DFT results

| Formula | Space group | Method | Result | experimental value |
|---|---|---|---|---|
| orthorhombic NbThN3 | Pnma | HSE06 | computed band gap E_g 1.17 eV | - |
| orthorhombic germanium monosulfide | Ama2 | DD-r2SCANH with spin-orbit coupling | computed band gap E_g 0.89 eV | GeS (Pnma): band gap 1.6 eV |
| trigonal nickel tantalate | P321 | r2SCANh | max. atomic moment 1.69 μ_B; saturation magnetization 0.00 T; energy of the lowest non-ferromagnetic order relative to the ferromagnetic state -1 meV per magnetic atom | NiTa2O6 (tri-rutile, P42/mnm): ordered moment 1.93 μB (for Ni, 2 K, neutron powder diffraction) |
| triclinic AlInSi2Se4S2 | P1 | r2SCAN+rVV10 | density 3.89 g/cc; formation energy ΔE_cp relative to the most competing phases 57 meV/atom; cohesive energy 3.99 eV atom⁻¹ | - |